Simulation summary

crystal	space group	system	functional	remark	result	experimental value
SnSe2 (tin diselenide)	-	sheet	r²SCAN	-	electron affinity 5.23 eV	-
1T-hafnium diselenide	-	+3% biaxial strain in the (0001) plane	PBE+D3(BJ)	-	mean electron mass 0.54 m_e	-
CsCl-type CaTl	-	-	MACE-MPA-0 (machine-learned potential)	-	energy of formation -0.45 eV/atom	formation enthalpy -163.2 kJ/mol
WVS4	P-6m2	-	PBEsol	-	density of states within about 0.2 eV of the Fermi level 0.347 states/eV per atom; spin polarisation near the Fermi level -30.86 %; largest spin moment on one atom 0.738 μB	-
Cd3ZnSe3Te	P3m1	-	PBEsol	-	mean electron mass 0.06 m_e	-
infinite-layer CaCuO2	-	-	PET-MAD-S 1.6 (machine-learned potential)	-	volume 11.6 Å³/atom	-
W2Mo2S7Se	Pm	-1% biaxial strain in the (001) plane	LDA	-	calculated smallest direct gap 1.337 eV	-
Mg2CrWO8	Amm2	-	PBE	-	hole mass (harmonic mean over directions) 2.531 m_e	-
Ga4PAs3	Amm2	-1.5% biaxial strain in the (001) plane	PBEsol	-	mean electron mass 0.05 m_e	GaP0.25As0.75 (alloy, F-43m): electron mass 0.15 m_e (5.7e+18 carriers per cm³, 300 K, n-type, reflectivity and Faraday rotation)
HfGeN2	P4/mmm	-	r²SCAN	-	density of states within about 0.2 eV of the Fermi level 0.342 states/eV per atom; mean Fermi velocity 7.369 10⁵ m/s	-
RhCuAl4	I422	-2% uniaxial strain along [110]	PBE	-	volume 15.3 Å³/atom	-
Hg6S5Se	C2/m	-	PBE	doubtful	density of states within about 0.4 eV of the Fermi level 0.343 states/eV per atom	-
ZnCdAl	P4mm	-	SevenNet-0 (machine-learned potential)	-	energy of formation 0.07 eV/atom	-
MoSeTe	P-6m2	-	PET-MAD-S 1.6+D3(BJ) (machine-learned potential)	-	lowest optical phonon at the zone centre (negative if imaginary) 21.31 cm⁻¹	-
Ti3C2Sn MAX phase	-	-	r²SCAN	-	density of states within about 0.4 eV of the Fermi level 0.324 states/eV per atom	-
SnWO5	I4mm	at 20 GPa	MACE-MPA-0 (machine-learned potential)	-	volume 15.6 Å³/atom	-
Al2TaNbN4O2	P1	-1.6% uniaxial strain along [100]	PET-OMat-S (machine-learned potential)	-	energy relative to the unstrained cell 1.257 meV/atom; uniaxial stress, positive in tension -1.503 GPa	-
WC-type niobium nitride	-	-	r²SCAN+rVV10	-	volume 10.8 Å³/atom	volume 10.44 Å³/atom (diffraction)
HfSi4C5	R3m	-	GFN1-xTB (tight binding)	doubtful	hole mass (harmonic mean over directions) 2.042 m_e	-
LaYTe3	P3m1	-	HSE06@PBE	-	calculated smallest direct gap 1.673 eV	-
ZrRuSi	P-62m	-3% biaxial strain in the (0001) plane	PBE	-	lattice constant a 6.501 Å; lattice constant c 3.838 Å; density 7.816 g/cm³; mean distance to the nearest neighbour 2.574 Å; shortest distance from Ru to its first shell of neighbours 2.491 Å; longest distance from Ru to its first shell of neighbours 3.068 Å	unstrained ZrRuSi (P-62m): a = 6.684, c = 3.672 Å (diffraction)
MgHf2O5	Cmcm	at 2.5 GPa	PBEsol	doubtful	mean electron mass 0.49 m_e	-
NbMoCSi	R3m	-2.4% biaxial strain in the (11-20) plane	r²SCAN	-	strain normal to the (11-20) plane 3.140 %	-
PdNi3GeSi3	Pm	-	SevenNet-l3i5 (machine-learned potential)	-	energy of formation -0.46 eV/atom	-
YRu4Al8	I4/mmm	-	r²SCAN	doubtful: it includes the strain energy of another functional's geometry	energy of formation -0.60 eV/atom	-
VHfCN	R3m	+1% uniaxial strain along [1-100]	PBEsol	-	lattice constant a 3.098 Å; lattice constant c 14.89 Å; density 10.34 g/cm³; mean distance to the nearest neighbour 2.136 Å; shortest distance from N to its first shell of neighbours 2.147 Å; longest distance from N to its first shell of neighbours 2.223 Å	-
GeIn3SbSe7	P3m1	on the lattice of GeBi3SbSe7	rev-vdW-DF2	-	calculated smallest direct gap 0.497 eV	-
InSn	P63/mmc	+1% biaxial strain in the (11-20) plane	PBE+D3(BJ)	-	volume 29.3 Å³/atom	-
cubic strontium hafnate	Pm-3m	-	PBEsol	-	volume 13.8 Å³/atom	-
InAlO3	R3m	-	PBE	-	elastic constant C33 302.9 GPa; elastic constant C44 101.6 GPa; Poisson's ratio (Hill average) 0.296; longitudinal speed of sound in a polycrystal 7.282 km/s; transverse speed of sound in a polycrystal 3.919 km/s; elastic Debye temperature 581.3 K	-
Cs3RbCl4	Cmmm	-	PET-OMat-S (machine-learned potential)	-	shear modulus (Hill average) 7.36 GPa; Young's modulus (Hill average) 18.96 GPa	-
CuNbO3	R-3c	-	PBE	-	density 6.019 g/cm³; mean distance to the nearest neighbour 1.999 Å; lattice constant a 5.211 Å; lattice constant c 14.39 Å; mean distance from the Cu site to its 3 nearest neighbours 1.994 Å	-